According to r2SCAN, B20 CrSi has a lowest zone-centre optic mode frequency (negative when imaginary) of 162.2 cm^-1.
According to r2SCAN+rVV10, monoclinic gold thallium bromide AuTlBr4 [#12] (-2.25% biaxial strain in the (010) plane, other dimensions held) (remark: without LO-TO splitting) has an ω_max(Γ) of 245 cm^-1.
According to SevenNet-l3i5 (machine-learned potential), tetragonal AgRb5O2Te [#123] (remark: without LO-TO splitting) has an ω_max(Γ) of 522 cm^-1.
According to LDA, Ag (-2% uniaxial strain along [110]) has a V/N of 15.9 Å^3/atom. In experiments on unstrained Ag (Fm-3m), the volume is 16.87 Å³/atom (diffraction).
According to PET-MAD-S 1.6 (machine-learned potential), hexagonal ZrO [P-62m] (remark: without LO-TO splitting) has an ω_max(Γ) of 552 cm^-1.
At the vdW-DF2 level, rock-salt SnSb shows a density of states N(E) averaged over approximately E_F ± 0.4 eV of 0.613 states/eV per atom.
According to HISS+SOC, monoclinic intermetallic Ca2LaYZn2 [#6] has a density of states N(E) averaged over approximately E_F ± 0.4 eV of 0.772 states/eV per atom and an energy relative to the composition-weighted average of CaLaZn and CaYZn in their I4mm forms of 9.139 meV atom⁻¹.
At the HSE06 level, trigonal intermetallic SrYPt2Ga2 [#164] shows a lowest zone-centre optic mode frequency (negative when imaginary) of 67.79 cm^-1.
According to BEEF-vdW, monoclinic BiAl2SbTe4 [#10] has a theoretical energy gap of 0.00 eV.
According to PBEsol, Ta2NbN3 [P63/mmc] has a V/N of 10.6 Å^3/atom.
According to PBEsol, cubic intermetallic ZrNi4Ag [#216] (-1.2% biaxial strain in the (001) plane) has an intrinsic resistivity at 300 K of 12.8 micro-ohm cm.
According to r2SCAN, tetragonal yttrium rhodium nickel boride YRh2NiB [#123] (-2% uniaxial strain along [100]) has a V/N of 13.8 Å^3/atom.
According to BEEF-vdW, tetragonal intermetallic HfZrIn [#129] (-3.6% biaxial strain in the (110) plane) has a V/N of 22.3 Å^3/atom.
At the GW (G0W0 from HSE06) level, tetragonal rubidium zinc chloride Rb2ZnCl4 [#139] shows a theoretical direct band gap of 6.869 eV.
According to SevenNet-0 (machine-learned potential), orthorhombic AgLuOS [#67] (on the lattice of LuAuOS) has a lowest zone-centre optic mode frequency (negative when imaginary) of -28.29 cm^-1.
At the PBEsol level, Cu2Sb-type AlMnGe [#129] (-2% uniaxial strain along [001]) shows a V/N of 14.2 Å^3/atom. In the lab, unstrained AlMnGe (P4/nmm) shows a volume of 15.15 Å³/atom (diffraction).
At the LDA level, tetragonal Li2Sc2Sr3O5Se2 [#139] shows an orientationally averaged effective hole mass (harmonic average) of 0.780 mₑ.
At the PBEsol level, triclinic IrCdRbBrCl5 [#1] (remark: doubtful) shows an orientationally averaged effective hole mass (harmonic average) of 2.442 mₑ.
At the HSE06 level, tetragonal intermetallic MgZr2Rh [#99] (at 4.5 GPa) shows a density of states N(E) averaged over approximately E_F ± 0.2 eV of 0.364 states/eV per atom and an average Fermi velocity of 5.080 10⁵ m/s.
At the QSGW level, cubic magnesium aluminum tantalum oxide Mg2AlTaO6 [#225] shows a theoretical energy gap of 4.32 eV.
At the MACE-MPA-0+D3(BJ) (machine-learned potential) level, cubic intermetallic LiScNiSn [#216] shows a ΔH_f of -0.70 eV atom⁻¹.
According to r2SCAN+rVV10, HgSnSe [Cmme] (-1% biaxial strain in the (001) plane) (remark: without LO-TO splitting) has an ω_max(Γ) of 143 cm^-1.
According to PBEsol, trigonal intermetallic ZrTa2Mo6 [#162] has a lowest zone-centre optic mode frequency (negative when imaginary) of 117.1 cm^-1, a phonon contribution to the basal-plane electrical resistivity at room temperature of 7.076 micro-ohm cm, a phonon-limited resistivity along the c axis at room temperature of 7.016 micro-ohm cm, a λ of 0.324 and a mean free path of electrons at room temperature of 12.01 nm.
At the WC level, K2SnGeBr6 [R3] shows a theoretical energy gap of 0.94 eV.